LAK predicts that HfMoWTiO8 (Pmmm) has a magnetic moment of 0.3 μB per atom.

r2SCAN gives Ag2CdVF7 (Imma, orthorhombic) a magnetic moment of 0.2 μB per atom.

PBE predicts that MnPS3 (C2/m, monoclinic) (shear strain of +5.4% between the [010] and [100] directions) has a magnetic moment of 0.0 μB per atom.

rev-vdW-DF2 predicts that RuBiCl (P3m1, trigonal) has a magnetic moment of 0.7 μB per atom.

PBEsol gives Fe2Pt3PdNi2 (Pmm2, orthorhombic) ([001] axis strained uniaxially by -2.4%) a magnetic moment of 1.1 μB per atom.

LDA gives NaVS2 (P-3m1) a magnetic moment of 0.5 μB per atom.

HSE06 predicts that LiSrTiH6 (F-43m, cubic) has a magnetic moment of 0.1 μB per atom.

In experiments on unstrained Ni0.75Pd0.25 (alloy, Fm-3m), the saturation moment per atom is 0.59 μB. PBE gives PdNi3 (C2/m, monoclinic) ([001] axis strained uniaxially by +2.4%) a magnetic moment of 0.6 μB per atom.